Computed values

When SrAgAs (P63/mmc) is measured, the volume is 24.55 Å³/atom (diffraction). When SrAgAs in P6_3/mmc, hexagonal is calculated with r2SCAN+rVV10, the average volume per atom is 24.4 Å³/atom.
When ScReC2 in Pnma, orthorhombic is calculated with DFT (r2SCAN), the average volume per atom is 11.3 Å³/atom.
As measured, Ni2HfSn (Fm-3m) has a volume of 15.19 Å³/atom (diffraction). When full-Heusler Ni2HfSn is calculated with DFT (r2SCAN), the average volume per atom is 15.1 Å³/atom.
We ran HSEsol on CsCu2ICl2 in P2_1/m, monoclinic and found that its average volume per atom is 28.4 Å³/atom.
In experiments on NaMnO2 (C2/m), the volume is 10.70 Å³/atom (diffraction). We ran r2SCAN+U on NaMnO2 in Cmcm, orthorhombic and found that its average volume per atom is 10.8 Å³/atom.
When CdAs in P4_2/mnm, tetragonal is calculated with DFT (r2SCAN), the average volume per atom is 26.8 Å³/atom.
We ran DFT (r2SCAN) on Mg16TiAl12 in I-43m, cubic and found that its average volume per atom is 19.3 Å³/atom.
We ran DFT (r2SCAN) on Mn3Si2Te6 in P-31c, trigonal and found that its average volume per atom is 28.1 Å³/atom.
We ran DFT (r2SCAN) on LaPt2Au3 in P6/mmm, hexagonal (ISPIN = 1) and found that its average volume per atom is 20.0 Å³/atom.
We ran DFT (r2SCAN) on Cr3AlB2 in Pmm2, orthorhombic and found that its average volume per atom is 10.2 Å³/atom.
We ran r2SCAN+rVV10 on Sr2NF in R-3m, rhombohedral and found that its average volume per atom is 18.5 Å³/atom.
We ran r2SCAN+rVV10 on KSmO2 in R-3m, rhombohedral and found that its average volume per atom is 16.9 Å³/atom.